Calculated properties

In₅ON₄ (P3̄m1, no. 164) | r2SCAN, with independent particles | imaginary refractive index k of the film at 193 nm: 1.21 | film n at 193 nm: 1.97
HfBi₂PbBa₄O₁₂ (R3̄, no. 148) | r2SCAN | theoretical density: 8.08 g/cm3 | E_coh: 5.16 eV/atom | DOS at EF: 0.097 per eV per atom
Sc4Tc2AlSi (P4/mmm), (112) surface | r2SCAN | work function φ: 3.63 eV
RhSc₆N₄ (I4/mmm, no. 139) | PBEsol | square-wire resistivity ρ (w = 8 nm, T = 300 K): 22.2 micro-ohm cm
CSe₂(100) (I4̄2d, no. 122) | r2SCAN+rVV10 | surface energy γ: 0.35 J m⁻²
Sn₈Si₄TeSe₅S₁₀ (P1, no. 1) | r2SCAN | theoretical density: 4.18 g/cm3 | E_compound − E_competing phases: 42 meV atom⁻¹ | E_coh: 3.72 eV/atom
ScSrNaBr₆ (P3̄1c, no. 163) | HSE06 | V/N: 32.8 Å^3/atom
Al₃Hf₅N(213̄0) (P6₃/mcm, no. 193) | r2SCAN | work function φ: 4.19 eV
MoW₆(101̄4) (R3̄m, no. 166) | r2SCAN+D4 | surface energy γ: 4.03 J m⁻²
SnBaGe (Pnma, no. 62) | r2SCAN | bulk modulus: 25 GPa
ScSi (I4₁/amd, no. 141), spin-orbit: if heavy | r2SCAN | minimum over directions of the phonon-limited resistivity ρ at 300 K (r2SCAN, with SOC correction if any): 33.72 micro-ohm cm | ρ_max/ρ_min over directions (r2SCAN, SOC-corrected where applicable): 1.47 | phonon-limited resistivity at 77 K from the Ziman formula (r2SCAN, including any spin-orbit correction): 3.05 micro-ohm cm | temperature coefficient of the phonon-limited resistivity at 300 K (r2SCAN, with any spin-orbit correction): 0.409 % per K | Drude relaxation time at 300 K (r2SCAN, with any spin-orbit correction): 15.1 fs | plasma energy ħω_p (r2SCAN): 2.93 eV
SnCaGe₂Se₄ (P4̄m2, no. 115) | r2SCAN+rVV10 | net magnetic moment μ: 0.00 Bohr magnetons per atom
TiZnBi₂O₆ (Pc, no. 7) | a switching path (energies and Berry phases in r2SCAN) | intrinsic coercive electric field Ec: 36.2 MV/cm
Ir₂TaTiGeAs (P4̄m2, no. 115), temperature: 300 | Boltzmann equation in PET-MAD, on a structure that the potential relaxed and DFT didn't | κC/(κP + κC) at 300 K (phonon BTE, ML potential): 0.38 % | MLIP-BTE ratio of four-phonon to total scattering for heat-conducting modes at T = 300 K: 3.8 % | MFP below which phonons contribute 50% of κ_lat at 300 K (ML potential, BTE): 59.8 nm | BTE-calculated a-axis lattice thermal conductivity κL at T = 300 K using a machine learning potential (MLP): 17.41 W/m·K | MLIP-based phonon thermal conductivity in the b direction at 300 K from Boltzmann transport theory: 17.41 W/m·K | κL,c(300 K) from MLIP + phonon BTE: 12.67 W/m·K
Zn3As2 (C2/c) | r2SCAN | theoretical density: 5.69 g/cm3 | E_coh: 2.22 eV/atom | DOS at EF: 0.024 per eV per atom; vs observed: Zn3As2 (tetragonal): density = 5.528 g/cm³
NiAs-type VTe | r2SCAN | enthalpy of formation: -0.63 eV/atom
Ti₃Li₂Sb₃(0001) (P6₃/mcm, no. 193) | r2SCAN | work function φ: 3.58 eV
CuPN₂ (I4̄m2, no. 119) | r2SCAN | G: 69 GPa | Young modulus: 186 GPa
Ba3CeTe7 (Imm2) | r2SCAN+rVV10 | bulk modulus: 33 GPa
SiTeSe (I2₁2₁2₁, no. 24) | r2SCAN+rVV10 | bulk modulus: 24 GPa
Na3Sc4NbO6N2 (R-3m) | r2SCAN+rVV10 | net magnetic moment μ: 0.00 Bohr magnetons per atom
TmBN2 (R-3m) | r2SCAN | enthalpy of formation: -1.65 eV/atom
Sc₄AsSe₃ (P6₃/mmc, no. 194) | PBEsol | electron-phonon resistivity at 300 K: 31.0 micro-ohm cm
Tl₂Si₂O₅ (P6₃/mmc, no. 194) | HSE06 | calculated minimum direct energy gap: 4.07 eV | theoretical density: 4.80 g/cm3 | E_compound − E_competing phases: 32 meV atom⁻¹
WTiYO₅N(010) (Pna2₁, no. 33) | r2SCAN | surface energy γ: 1.15 J m⁻²
Bi₂O₃ (Pnma, no. 62) | r2SCAN+rVV10 | G: 26.3 GPa | Young modulus: 61.2 GPa; vs observed: Bi2O3 (β (tetragonal)): Young's modulus = 90 GPa (490 nm film on fused quartz, (021) oriented, nanoindentation)
Zr₆ON₂ (Pnnm, no. 58) | r2SCAN with the coupling to phonons | r2SCAN Sommerfeld coefficient: 23.11 mJ/(mol K²)
Hf₂Ni₃LaCsTe₆ (P31m, no. 157) | r2SCAN | calculated band-gap energy: 0.92 eV
Ga₃Zn (Pm3̄m, no. 221) | PBEsol | V/N: 16.8 Å^3/atom
Al₃GaO₆ (P1̄, no. 2) | HSE06 | calculated band-gap energy: 5.78 eV; vs observed: Al3GaO6 (alloy, R-3c): band gap = 7.88 eV (film, XPS energy-loss onset)
osarsite (OsAsS) (P21/c), temperature: 300 | HSE06 | c-axis κl at T = 300 K obtained by solving the BTE at the HSE06 level: 50.68 W/m·K
Rb2Sn2S3 (I213) | TASK | calculated smallest vertical gap minus fundamental gap at the TASK level: 0.02 eV